First-principles data

InAlSb2 (R3m), As substituting for Sb (next to 3 Al and 1 In), 1 in 14
functional: HSE06@PBE
calculated widest DOS gap near the Fermi level EF: 0.811 eV
calculated energy separation between the highest filled and lowest empty states: 0.811 eV

CuTh2 (I4/mcm, No. 140), (101) facet, film thickness 4.4 Å
functional: r2SCAN+D3(BJ)
calculated energy gap: 0.0 eV
lab value: bulk CuTh2 (I4/mcm): band gap 0 eV (a metal, no gap)

Ga6NP2As3 (Cm, No. 8)
functional: PET-MAD-S 1.6 (machine-learned potential)
Debye temperature (elastic): 379.6 K

Y3LaO6 (P3m1, No. 156)
functional: HSE06
calculated widest DOS gap near the Fermi level EF: 5.570 eV
calculated energy separation between the highest filled and lowest empty states: 5.570 eV

In3PSb2 (P3m1, No. 156), point defect Te_{Sb} (site 1 of 2), 1 out of 8
functional: SevenNet-0 (machine-learned potential)
substitution energy: -0.5 eV

Al2InP3 (P3m1, No. 156), (11-20) facet, film thickness 5.9 Å
functional: PBEsol
specific surface energy: 0.9 J m⁻²

LuLi2Cl5 (I4/m, No. 87), (100) facet, film thickness 12.1 Å
functional: HSE06@PBE
calculated energy gap: 5.0 eV

B20 MnSi (P213)
functional: PBE
length of lattice vector a: 4.528 Å
mass per unit volume: 5.938 g/cm3
average nearest-neighbor distance ⟨dNN⟩: 2.287 Å
closest atom–atom distance: 2.287 Å
lab value: a = 4.548 Å (B20 (FeSi type)), density 5.85 g/cm³ (cubic, theoretical density)

AlGaNP (P3m1, No. 156), point defect Si_{P}, 1 out of 9
functional: PBEsol
length of lattice vector a: 3.441 Å
c-axis lattice parameter: 5.858 Å
average distance from the impurity site to the 4 nearest atoms: 2.303 Å
relative variation of the volume per atom: -0.050 %

ScLa3Ge3 (P-6m2, No. 187), point defect Mg_{Sc}, 1 out of 4
functional: RPBE
mean density of states in a window of roughly ±0.4 eV centred on EF: 0.585 states/eV per atom

ordered Sn0.5Ge0.5O2 (P-42_1m, No. 113)
functional: SevenNet-0+D3(BJ) (machine-learned potential)
V/N: 11 Å³/atom

zinc-blende GaP (F-43m), (110) surface, 21.1 Å film
functional: PBEsol
valence band maximum below the vacuum level: 5.3 eV
lab value: ionisation energy 5.95 eV ((110) face)